optB86b-vdW gives cubic platinum (space group Fm-3m) a mean atomic volume of 15.4 A^3/atom. Experimentally, Pt (Fm-3m) has a volume of 15.09 Å³/atom (diffraction). r²SCAN gives tetragonal Ag2RuSc3 (space group P4/mmm) (uniaxial [001] strain of +1%) a mean atomic volume of 18.7 A^3/atom. HSE06 gives Nb6InBi (space group Pm-3) a mean atomic volume of 18.7 A^3/atom. PET-OMat-S (machine-learned potential) gives monoclinic AlGa2InP4 (space group Pm) a mean atomic volume of 22.2 A^3/atom.